Compound & Space group & Case & lab value & Theory & Result \\
\hline
B$_3$N$_2$As & #42 & - & - & rev-vdW-DF2 & formation energy -0.3 eV per atom \\
Bi$_2$SnSr$_2$ & #71 & - & - & PET-OMAD-S (machine-learned potential) & bulk modulus 35 GPa \\
Cu$_3$ScO$_6$ & #65 & - & - & r2SCAN & lattice constant a 6.720 Å; lattice constant b 9.577 Å; lattice constant c 3.172 Å; density 5.394 g/cm³; mean distance to the nearest neighbour 1.895 Å; shortest distance from Cu to its first shell of neighbours 1.816 Å \\
AlHf$_7$C$_2$N$_2$ & #25 & +3% biaxial strain in the (001) plane, other dimensions held & - & HSE06 & computed band gap 0.0 eV \\
Ni12AlP3 & P4/mmm & +0.8% biaxial strain in the (100) plane & - & PBEsol & volume 10 Å³ per atom \\
Ba4ZrTaRu2O12 & R-3m & +1% biaxial strain in the (0001) plane & - & HSE06 & largest spin moment on one atom 1.165 μB \\
RhYLiSb & #216 & - & - & SevenNet-0 (machine-learned potential) & volume 19 Å³ per atom \\
pyrite-type germanium oxide & - & - & GeO2 (rutile, P42/mnm): band gap 4.68 eV (10 K, optical absorption) & LDA & computed band gap 1.0 eV \\